indium(II) sulfide (Pnma) | HSE | calculated E_g (direct) 2.42 eV; vs measured: InS (orthorhombic, Pnnm): smallest direct gap = 2.58 eV (single crystal, 10 K, optical absorption)
hafnium triselenide (P2₁/m) | HSE06+D3 | volume per atom 22.3 A^3/atom